At the DFT (LDA) level, galena (PbS) (under 3 GPa) shows a volume per atom of 24 Å³/atom. Experimentally, PbS (Fm-3m) at ambient pressure has a volume of 26.06 Å³/atom (250 K, diffraction).

According to PET-OMat-S (machine-learned potential), half-Heusler TiNiGe (under 3 GPa) has a volume per atom of 15 Å³/atom.

According to DFT (LDA), zinc-blende BeSe [F-43m] (under 4 GPa) has a volume per atom of 16 Å³/atom.

At the DFT-PBE level, ordered Al0.5Ga0.5Sb [P-4m2] shows a volume per atom of 30 Å³/atom.